Computed values

We ran SevenNet-l3i5 (machine-learned potential) on Mg4CBr4 in I4/mmm (pressure: 1.5 GPa) and found that its V/N is 19.9 Å^3/atom. When CoGa4 in Im-3m is calculated with DFT (PBE), the calculated E_gap is 0.00 eV. When normal spinel Mg2TiO4 in Fd-3m is calculated with DFT (PBEsol), the V/N is 10.5 Å^3/atom. We ran DFT (PBE) on Ga2AlSb3 in Imm2 and found that its V/N is 30.1 Å^3/atom. When Pt2PdNiGe4 in Pm (at 6 GPa) is calculated with PET-OMat-S (machine-learned potential), the V/N is 15.4 Å^3/atom. When Nb3Si in Pm-3m is calculated with DFT (PBEsol), the ΔEf is -0.28 eV/atom. When Ba3PbTa2O9 in P6_3/mmc is calculated with AM05, the orientationally averaged effective hole mass (harmonic average) is 0.901 m0. When MgCd2ZnO4 in P3m1 (biaxially strained by -1% in the (11-20) plane) is calculated with HSE06@PBE, the calculated E_gap is 1.77 eV. When CuAl3 in C2/m is calculated with DFT (PBEsol), the shortest Cu nearest-neighbour distance is 2.638 Å and the first-shell Cu bond distance (max.) is 2.800 Å. We ran DFT (PBE) on TaTiSi4 in F222 and found that its D(E) averaged from about 0.2 eV below to about 0.2 eV above EF is 0.262 states/eV per atom. We ran PET-OMat-S (machine-learned potential) on HfAl2 in Fd-3m and found that its V/N is 17.3 Å^3/atom. We ran PET-OMat-S (machine-learned potential) on Au4In in P-6m2 (remark: doubtful: it relaxed to a cell whose proportions differ from the given one's by over 8%) and found that its V/N is 19.4 Å^3/atom. In experiments on NbO2 (I41/a), the volume is 11.68 Å³/atom (diffraction). We ran DFT (PBEsol) on rutile NbO2 in P42/mnm and found that its V/N is 11.7 Å^3/atom. In the lab, Mg2Sn (Fm-3m) shows a volume of 25.73 Å³/atom (diffraction). When antifluorite dimagnesium stannide in Fm-3m is calculated with SevenNet-0 (machine-learned potential), the V/N is 26.4 Å^3/atom. When Ta2NbPO10 in Pm is calculated with r2SCAN meta-GGA, the V/N is 13.0 Å^3/atom. We ran r2SCAN meta-GGA on CdHgAsCl in P3m1 (at 0.5 GPa) and found that its D(E) averaged from about 0.2 eV below to about 0.2 eV above EF is 0.133 states/eV per atom.